Computed values

According to PBEsol+D3(BJ), InN [F-43m] has an atomic volume of 15.1 Å³ per atom. As measured, InN (P63mc) has a volume of 15.39 Å³/atom (diffraction).
According to DFT (r2SCAN), L12 NiAu3 [Pm-3m] has an atomic volume of 15.8 Å³ per atom.
At the hybrid DFT (HSE06) level, CsAgC2 [P4/mmm, No. 123] (remark: doubtful; without LO-TO splitting) shows a highest Γ-point phonon frequency of 2044 cm⁻¹. In experiments on CsAgC2 (P42/mmc), the highest zone-centre phonon is 1965 cm⁻¹ (powder, Raman).
According to DFT-PBEsol, wurtzite GaP [P63mc] (at 1.5 GPa) has a total (electronic + ionic) dielectric constant of 12.1. In experiments on GaP (zincblende, F-43m), the static permittivity is 10.8 (single crystal, 6e+16 carriers per cm³, 80 K).